Na2C6O6S2Cl4·2H2O (P21/c): calculated and measured properties

Volume. Measurements give 13.32 Å³/atom (153 K, diffraction). Calculations give 12.97 Å³/atom with r²SCAN+rVV10.